First-principles data

We ran r²SCAN on monoclinic AlB3PSb2As [Pm, No. 6] and found that its volume is 17.7 Å³ per atom. When monoclinic cobalt sulfoantimonide (CoSbS) [P2_1/c, No. 14] is calculated with GGA-PBEsol (remark: doubtful: the average over energy may be far from the value at the Fermi level itself, and can even change the other way), the density of states within about 0.4 eV of the Fermi level is 0.294 states/eV per atom. When a neutral Ca vacancy (4-fold site) in Ca5Sn3H [Fmmm] (36-atom cell) is calculated with HISS, the density of states within about 0.4 eV of the Fermi level is 0.394 states/eV per atom. We ran rVV10+SOC on the neutral V_Se defect (next to 2 Bi and 1 In) in monoclinic Bi2InSe4Cl [C2/m, No. 12] (supercell size: 24 atoms) (remark: doubtful) and found that its calculated widest gap near the Fermi level is 0.500 eV and its calculated gap between filled and empty levels is 0.500 eV. We ran GW (G0W0@r2SCAN) on a neutral Sr-on-Ca antisite in Na3Sr2CaSb2Bi [Amm2] (36-atom cell) and found that its calculated widest gap near the Fermi level is 1.481 eV and its calculated gap between filled and empty levels is 1.481 eV. When the (001) facet of cubic ruthenium diselenide (RuSe2) [Pa-3, No. 205] (6.0 Å thick layer) is calculated with r²SCAN, the mean distance to the nearest neighbour is 2.400 Å, the distance between the film's outermost nuclei is 4.361 Å and the shortest distance between two atoms is 2.386 Å. We ran BEEF-vdW on the C_N defect in tetragonal Zr2VPdN [P4/mmm, No. 123] (1/6 substitution) (remark: doubtful: it includes the strain energy of another functional's geometry) and found that its substitution energy is 1.73 eV. We ran HSE on the neutral V_Hf defect (site 1 of 3) in monoclinic Hf3Ti2NbO10 [Cm, No. 8] (48-atom simulation cell, with respect to the elemental phases) (remark: doubtful: it includes the strain energy of another functional's geometry) and found that its defect formation energy is 1.42 eV. When Ge substituting for Ga in Ti3Pt2Ga [P4/mmm] (1 in 4) is calculated with r²SCAN, the substitution energy is 0.01 eV. When the Mg_Ni defect in cubic FeNi2O4 [Fd-3m, No. 227] (Mg doping level: 25%) is calculated with TPSS, the density of states within about 0.4 eV of the Fermi level is 0.571 states/eV per atom, the spin polarisation near the Fermi level is -2.38 %, the net spin moment of the cell is 11.05 μB and the largest spin moment on one atom is 3.629 μB. We ran LDA on the Li_Ga defect (5-fold site) in monoclinic SrPtGa3 [C2/c, No. 15] (1/18 substitution) (remark: doubtful: it includes the strain energy of another functional's geometry) and found that its substitution energy is 0.76 eV. In the lab, bulk LuB12 (Fm-3m) shows a band gap of 0 eV (a metal, no gap). We ran r²SCAN on the (001) facet of cubic lutetium dodecaboride (LuB12) [Fm-3m, No. 225] (7.4 Å thick layer) and found that its calculated band gap is 0.00 eV.